First-principles data

| Formula | Space group | Case | lab value | Functional | Remark | Volume per atom [A^3/atom] |
|---|---|---|---|---|---|---|
| RuRhCo2 | P3m1 | +1.5% biaxial strain in the (0001) plane | - | PET-OMat-S (machine-learned potential) | - | 13 |
| GeSb2Se4 | I-4m2 | at 4.5 GPa | - | PET-OMAD-S (machine-learned potential) | - | 24 |
| Sn2GeSi | Pmm2 | - | - | PBE | - | 29 |
| Be3Al | P-6m2 | - | - | PBEsol | - | 11 |
| ordered Zr0.5Ti0.5O2 | P-4m2 | - | - | LDA | - | 10 |
| wurtzite BeSe | - | -3% biaxial strain in the (0001) plane | - | MACE-MPA-0 (machine-learned potential) | - | 17 |
| ordered Zn0.5Hg0.5Se | P4/mmm | at 1.5 GPa | - | r2SCAN | - | 21 |
| InVP2I2 | P-6m2 | - | - | vdW-DF-cx | - | 26 |
| ReSeTe | R3m | - | - | LDA | - | 21 |
| rhombohedral BaTiO3 | - | -3% biaxial strain in the (0001) plane | unstrained BaTiO3 (R3m): volume 12.84 Å³/atom (diffraction) | rigid-ion Morse (force field) | doubtful | 12 |
| Hf2Zr5N7 | R-3m | -1.5% biaxial strain in the (0001) plane | - | SevenNet-0 (machine-learned potential) | - | 12 |
| hexagonal HfRuP | - | -2% biaxial strain in the (11-20) plane | - | PET-MAD-S 1.6 (machine-learned potential) | - | 15 |
| Ti | Fm-3m | -1.5% biaxial strain in the (110) plane | unstrained Ti (P63/mmc): volume 17.66 Å³/atom (diffraction) | PBEsol | - | 16 |
| Hf3Pt | P6_3/mmc | at 2.5 GPa | - | SevenNet-0 (machine-learned potential) | - | 20 |
| hcp Mg | P63/mmc | at 1.5 GPa | Mg (P63/mmc) at ambient pressure: volume 23.79 Å³/atom (diffraction) | PBE | - | 22 |
| B2 CsCl | - | - | volume 34.84 Å³/atom (diffraction) | optB88-vdW | - | 35 |
| CdZn2O3 | Imm2 | - | - | PBEsol | - | 13 |
| ordered In0.4Al0.6P | R3m | - | - | PET-OMat-S (machine-learned potential) | - | 23 |
| B1 HfC | - | +0.5% biaxial strain in the (110) plane | - | optB88-vdW | - | 13 |
| MgZnSiO4 | Imma | +2.4% uniaxial strain along [010] | - | r2SCAN | - | 10 |
| NiMn | P4/mmm | -1.5% uniaxial strain along [001] | unstrained NiMn (P4/mmm): volume 11.89 Å³/atom (diffraction) | PBEsol | - | 11 |
| Hg2Al3InSe8 | C2 | - | - | PBEsol | - | 26 |
| CoIrGe2Si2 | R-3m | - | - | PBEsol | - | 15 |
| TaAl | Cmmm | - | - | r2SCAN | - | 17 |
| TaMo2 | I4/mmm | - | - | PBEsol | - | 16 |
| Ge-IV | - | at 4 GPa | Ge (Fd-3m) at ambient pressure: volume 22.63 Å³/atom (298 K, diffraction) | SevenNet-0 (machine-learned potential) | - | 20 |
| SiO2 | Cmce | - | SiO2 (P3221): volume 13.03 Å³/atom (diffraction) | PBEsol | - | 17 |
| MnFe2Co2Ni7 | P-4m2 | - | - | MACE-MPA-0 (machine-learned potential) | - | 11 |
| InGaS3 | R3c | - | - | MACE-MPA-0 (machine-learned potential) | - | 21 |
| A15 Nb3Ge | - | - | volume 17.25 Å³/atom (diffraction) | r2SCAN | - | 17 |
| Ni6BAs2 | P-62m | - | - | PBEsol | - | 11 |
| Rb2Zn3GeAs4 | C222 | -2% biaxial strain in the (001) plane | - | PBEsol | - | 24 |